Calculated properties

We ran PET-OMat-S (machine-learned potential) on A15 Zr3Au (Pm-3n) (-2% biaxial strain in the (110) plane) and found that its volume is 20.7 Å³ per atom. In experiments on unstrained Zr3Au (Pm-3n), the volume is 20.64 Å³/atom (diffraction).

We ran HSE on B2 strontium monoxide (at 5 GPa) and found that its calculated smallest direct gap is 4.341 eV. In the lab, SrO (Fm-3m) shows a smallest direct gap of 5.79 eV (at X, at an unstated temperature, by optical measurements, on a single crystal).